| Crystal | Symmetry | System | Method | Remark | Result | expt. |
|---|---|---|---|---|---|---|
| W3Ge5As | C2 | on the lattice of Ta3Ge5As | LDA | - | average DOS within approximately ±0.2 eV of the Fermi level 0.398 states/eV per atom | - |
| MgY3C | Pm-3m | - | r²SCAN | doubtful: the average over energy may be far from the value at the Fermi level itself, and can even change the other way | average DOS within approximately ±0.2 eV of the Fermi level 1.234 states/eV per atom | - |
| ZrTiCo2Cu2In2 | P-4m2 | (110) biaxial strain, ε = -1.6% | HSE | - | average DOS within approximately ±0.2 eV of the Fermi level 0.708 states/eV per atom; energy relative to the unstrained structure 2.878 meV/atom; mean in-plane stress σ∥ (positive = tensile) -1.779 GPa | - |
| LaNiCu2 | R-3m | lattice fixed to that of SrNiCu2 | HSE | - | average DOS within approximately ±0.2 eV of the Fermi level 0.677 states/eV per atom; mean Fermi speed 3.001 10⁵ m/s | - |
| MnCo2Ge | Fm-3m | at 7.5 GPa | optB88-vdW+SOC | - | average DOS within approximately ±0.2 eV of the Fermi level 0.301 states/eV per atom; maximum site-projected spin moment 2.964 Bohr magnetons; magnitude of the largest atomic orbital magnetic moment 0.028 Bohr magnetons | MnCo2Ge (Fm-3m) at ambient pressure: ordered moment 3.25 μB (for Mn, XMCD) |
| AuRh3 | P-6m2 | lattice fixed to that of IrRh3 | AM05 | - | average DOS within approximately ±0.2 eV of the Fermi level 1.533 states/eV per atom; mean Fermi speed 3.130 10⁵ m/s | - |
| TiNiSi2 | P4/nmm | - | HSE | - | average DOS within approximately ±0.2 eV of the Fermi level 0.486 states/eV per atom; G_Hill 87.22 GPa; Young's modulus (Voigt–Reuss–Hill average) 218.1 GPa; second-order elastic constant C11 253.5 GPa; second-order elastic constant C12 106.3 GPa; second-order elastic constant C13 95.00 GPa | - |
| Ti3MoN4 | P-6m2 | lattice fixed to that of W3MoN4 | SOGGA11 | - | average DOS within approximately ±0.2 eV of the Fermi level 0.735 states/eV per atom | - |
| PdNiO2 | R-3m | (0001) biaxial strain, ε = -0.5% | HSE | - | average DOS within approximately ±0.2 eV of the Fermi level 0.444 states/eV per atom; mean Fermi speed 3.904 10⁵ m/s; energy relative to the unstrained structure 0.548 meV/atom; mean in-plane stress σ∥ (positive = tensile) -1.731 GPa | - |
| TaTiSb | P4/nmm | lattice fixed to that of HfTiSb | r2SCAN+D3(BJ)-ATM | - | average DOS within approximately ±0.2 eV of the Fermi level 0.650 states/eV per atom | - |
| Sr4ZnAu | P4/mmm | - | r2SCAN+rVV10 | - | average DOS within approximately ±0.2 eV of the Fermi level 1.331 states/eV per atom | - |
| P (phosphorus) | P2/m | +0.5% strain applied along the [010] axis | LDA (VWN) | - | average DOS within approximately ±0.2 eV of the Fermi level 0.042 states/eV per atom | - |